Task: estimate the r²SCAN+rVV10 result for ZrGeTe (P4/nmm) (non-spin-polarized).
Answer: cell volume per atom 23 Å³/atom
Experiment gives ZrGeTe (P4/nmm) a volume of 21.42 Å³/atom (diffraction).

Task: estimate the r2SCAN result for MnAl$_2$Ge (P4/nmm).
Answer: cell volume per atom 15 Å³/atom

Task: estimate the r2SCAN result for Ni$_5$Cu$_{12}$O (P$\bar{4}$m2).
Answer: cell volume per atom 11 Å³/atom

Q: What does r2SCAN give for LiB$_6$C (Amm2)?
A: The cell volume per atom is 7 Å³/atom.

Q: What does r2SCAN give for Cs$_3$ZrNbAs$_4$ (P2$_1$2$_1$2$_1$)?
A: The cell volume per atom is 40 Å³/atom.

Q: What does r²SCAN+rVV10 give for orthorhombic RbK₃Lu₃HfO₇N (Pmc2₁)?
A: The cell volume per atom is 15 Å³/atom.

Q: What does rev-vdW-DF2 give for CaZnPbAs$_2$ (P$\bar{3}$m1)?
A: The cell volume per atom is 25 Å³/atom.

Task: estimate the PBEsol result for YMgZr$_3$N$_5$ (C2/m).
Answer: cell volume per atom 12 Å³/atom